Formula; Symmetry; Method; Result; expt.
Au2AgBa6; Pnnm; r2SCAN; calculated electronic band gap 0.00 eV; -
La4CoCl5; C2/m; r2SCAN+rVV10; "mean La Bader volume 24.2 Å³; mean Co Bader volume 27.9 Å³; mean Cl Bader volume 26.5 Å³"; -
Al2Au2Eu; P4/nmm; r2SCAN; "number of electrons in occupied 3p states per Al atom 2.3; Al 3p-band center vs. EF (occupied states) -3.12 eV"; -
Ir2RhSc4; R-3m; r2SCAN; "spectral reflectance R(λ) at 450 nm 39 %; spectral reflectance R(λ) at 550 nm 52 %; spectral reflectance R(λ) at 633 nm 59 %; spectral reflectance R(λ) at 650 nm 59 %"; -
SmBO3; P-1; r2SCAN; volume per atom 11.8 Å³ per atom; SmBO3 (P1): volume 11.80 Å³/atom (diffraction)
Gd2H4Te; R-3m; r2SCAN; ΔHf -0.94 eV/atom; -
Cs2GeTe2S; C2/m; r2SCAN+rVV10; "centre of gravity of the occupied Te 5s states with respect to the top of the valence band -9.75 eV; number of electrons in occupied 5p states per Te atom 4.7; centre of gravity of the occupied Te 5p states with respect to the top of the valence band -0.93 eV; number of electrons in occupied 3p states per S atom 4.7; centre of gravity of the occupied S 3p states with respect to the top of the valence band -2.77 eV"; -
Cu4La3Ca; P4/mmm; r2SCAN; "hyperbolic window width 0.00 eV; interband ε2 averaged over 800–2500 nm 30"; -
Ir6LaGe3Si; P-6m2; r2SCAN; "EFG Vzz (La) -6.64 ×10²¹ V/m²; electric field gradient asymmetry η at the lanthanum nucleus 0.00; modulus of the lanthanum nuclear quadrupole coupling e²Qq/h 33.1 MHz; highest La NQR frequency 7.09 MHz; EFG Vzz (Ge) 6.68 ×10²¹ V/m²; electric field gradient asymmetry η at the germanium nucleus 0.62"; -
CaBeAsF; P4/nmm; r2SCAN shifted to the HSE06 gap; "zero-frequency electronic refractive index 2.58; ε∞ 6.63; 589 nm refractive index 2.78; long-wavelength Δn 0.237; 589 nm birefringence 0.339; E_onset (direct absorption, α = 1/μm) 2.77 eV"; -
CuNi9Ta2; P4/mmm; r2SCAN; "plasma energy ħω_p 2.53 eV; rms Fermi velocity ⟨v_F²⟩^(1/2) 2.43 ×10⁵ m/s; interconnect figure of merit ρλ 24.4 ×10⁻¹⁶ Ω m²; lowest plasma frequency ωp 2.10 eV; ωp,max 2.72 eV; ρλ product along the best axis 21.1 ×10⁻¹⁶ Ω m²"; -
GaTi8C4; I4/m; r2SCAN; B0 153 GPa; -
SnPt6V; P4/mmm; r2SCAN; "elastic shear modulus 77.3 GPa; modulus of elasticity in tension 209 GPa; Poisson's ratio σ 0.35; ρ_calc 17.9 g/cc; K 234 GPa; elastic anisotropy index Aᵁ 0.16"; -
GaSnMoO6; P42nm; HSE06; largest sphere-integrated Mo moment magnitude 0.54 μ_B; -
Sr2NiPt4Ge3; P-4m2; r2SCAN; net spin moment 0.00 Bohr magnetons per atom; -
Zn4NbHf; F-43m; r2SCAN; "σ_abs/V for a small spherical nanoparticle in water at λ = 400–700 nm 15 μm²/μm³; σ_abs/V for a small spherical nanoparticle in water at λ = 700–1350 nm 5.1 μm²/μm³"; -
Ba2InO3Cl; P4/nmm; r2SCAN; valence-band separation Ev1 − Ev2 0.00 eV; -
Ho2Ni12P7; P-6; r2SCAN; "number of electrons in occupied 5d states per Ho atom 2.5; Ho 5d-band center vs. EF (occupied states) -3.74 eV; number of electrons in occupied 3d states per Ni atom 8.8; Ni 3d-band center vs. EF (occupied states) -2.48 eV; number of electrons in occupied 3p states per P atom 3.8; P 3p-band center vs. EF (occupied states) -5.42 eV"; -
AgSnO5P; C2/c; r2SCAN; electronic band gap at the r2SCAN level without SOC 1.95 eV; -
SrPt2ZnAl; I-4m2; r2SCAN; "EFG Vzz (Sr) 5.26 ×10²¹ V/m²; electric field gradient asymmetry η at the strontium nucleus 0.00; modulus of the strontium nuclear quadrupole coupling e²Qq/h 38.8 MHz; highest Sr NQR frequency 6.46 MHz; EFG Vzz (Zn) 1.91 ×10²¹ V/m²; electric field gradient asymmetry η at the zinc nucleus 0.00"; -
SnTlKBr6; P-31c; r2SCAN+rVV10; "distance between the nearest tin and bromine atoms 2.63 Å; distance between the nearest potassium and bromine atoms 3.26 Å; distance between the nearest thallium and bromine atoms 3.27 Å"; -
AmGaO3; P63/mmc; r2SCAN; valence-band separation Ev1 − Ev2 within the VBM spin channel 0.00 eV; -
Ga4Ag4Cu; I4/mmm; r2SCAN; "unscreened free-carrier plasma energy ħω_p 7.12 eV; minimum unscreened ħω_p over polarizations 6.42 eV; lowest bulk plasmon energy 10.77 eV; plasmonic figure of merit −ε′/ε″ at 633 nm 1.1; solar absorptance of an opaque sample 21 %; visible light transmission (VLT) through a 10 nm film 17 %"; -
Zn4RuY5; P4/mmm; r2SCAN; "elastic shear modulus 37.6 GPa; modulus of elasticity in tension 96.3 GPa; Poisson's ratio σ 0.28; ρ_calc 6.08 g/cc; K 72.3 GPa; elastic anisotropy index Aᵁ 0.26"; -